crystal & space group & functional & V/N [Å^3/atom] & experimental value \\
\hline
Sc2S3-type lutetium(III) selenide & - & r²SCAN+rVV10 & 26.5 & - \\
Zr5NbC6 & C2/m, No. 12 & DFT (r2SCAN) & 12.7 & - \\
Ca2ZnAl6 & C2/m, No. 12 & DFT (r2SCAN) & 20.0 & - \\
RhPd14Pt & Amm2 & DFT (r2SCAN) & 15.0 & - \\
CaScAgIn & F-43m & DFT (r2SCAN) & 23.6 & - \\
ZrCo3Al2 & P4/mmm, No. 123 & DFT (r2SCAN) & 13.2 & - \\
KCuMoCl6 & C2/c, No. 15 & r²SCAN+U+rVV10 & 26.4 & - \\
Y2ZnTe & R-3m & r²SCAN+rVV10 & 27.0 & - \\
La3Rh4Sn13 & Pm-3n & DFT (r2SCAN) & 23.6 & volume = 23.14 Å³/atom (diffraction) \\
Cu2Mg3(PO4)3 & C2/c, No. 15 & DFT (r2SCAN) & 10.9 & - \\
Mg2Au2Ga3 & C2/m, No. 12 & DFT (r2SCAN) & 18.2 & - \\
Na2Mg3(SO4)3(OH)2·4H2O & Cmc21, No. 36 & DFT (r2SCAN) & 10.1 & - \\
CoInF6 & P-1, No. 2 & r²SCAN+U & 13.1 & - \\
Ti2NbZnC & P4/mmm, No. 123 & DFT (r2SCAN) & 14.7 & - \\
AgInBi & Immm, No. 71 & r²SCAN+rVV10 & 24.4 & - \\
LaSc3 & P-6m2, No. 187 & DFT (r2SCAN) & 27.8 & - \\